* LaNi3 in R-3m: AM05 calculated electronic band gap 0.00 eV
* BaHfGe2Cl in Cc: r2SCAN a-axis lattice constant 16.41 Å, length of lattice vector b 5.391 Å, lattice parameter c 6.144 Å, D_calc 6.215 g cm⁻³, average nearest-neighbor distance 2.707 Å, β (conventional cell) 102.6 °
* rock-salt TiC in Fm-3m, no. 225: PBEsol single-crystal elastic constant C44 175.2 GPa, Poisson's ratio (Voigt–Reuss–Hill average) 0.212, aggregate compressional wave velocity V_P 10.21 km/s, transverse sound velocity v_t of the polycrystalline aggregate 6.169 km/s, elastic-constant Debye temperature T_D 946.0 K [experimental value: C44 175 GPa, Poisson's ratio 0.184, longitudinal speed of sound 10.03 km/s (298 K), transverse speed of sound 6.1 km/s (ceramic, 96% dense, pulse-echo ultrasonic), Debye temperature 845 K (calorimetric, per gram-atom of alloy, low-temperature heat capacity)]
* Li2PdI6 in I4/mmm: PBE ΔH_f -0.53 eV atom⁻¹
* AlSc3N4 in Pmmm: PET-OMat-S (machine-learned potential) frequency of the lowest Γ-point optical mode (negative values denote imaginary frequencies) -26.46 cm-1
* cubic Pd in Fm-3m, no. 225, P = 7.5 GPa: AM05 DOS near E_F (about ±0.2 eV) 2.025 states/eV per atom, average v_F 3.107 10⁵ m/s, free-carrier plasma energy averaged over all directions 7.725 eV, ρ × λ (directional average) 4.000 10⁻¹⁶ Ω m² [experimental value: Pd (Fm-3m) at ambient pressure: plasma energy 6.5 eV (crystalline, Drude fit)]
* monoclinic Zr2CoNaF11 in C2/m, no. 12, under uniaxial strain of -1% in the [010] direction: PBEsol net magnetic moment μ 0.20 Bohr magnetons per atom
* clinopyroxene MgGeO3: LAK (remark: doubtful: it includes the strain energy of another functional's geometry) ΔH_f -2.41 eV atom⁻¹ [experimental value: MgGeO3 (phase not stated): formation enthalpy -1208.3 kJ/mol (298 K)]
* NaAgB2C2 in P-3m1, on the lattice of CuAgB2C2: LDA DOS near E_F (about ±0.2 eV) 0.238 states/eV per atom
* monoclinic GeSi2 in C2/m, no. 12, under uniaxial strain of +1.2% in the [100] direction: Tersoff (force field) frequency of the lowest Γ-point optical mode (negative values denote imaginary frequencies) 152.7 cm-1
* monoclinic In4P2AsSb in Cm, no. 8: PET-OMAD-S (machine-learned potential) Hill shear modulus 24.94 GPa, isotropic Young's modulus in the Voigt–Reuss–Hill (VRH) scheme 64.89 GPa, Poisson's ratio (Voigt–Reuss–Hill average) 0.301, empirically predicted hardness H_V 3.765 GPa, aggregate compressional wave velocity V_P 4.070 km/s, transverse sound velocity v_t of the polycrystalline aggregate 2.171 km/s
* monoclinic PbGeO2 in Cm, no. 8: rev-vdW-DF2 V/N 17.5 Å³ per atom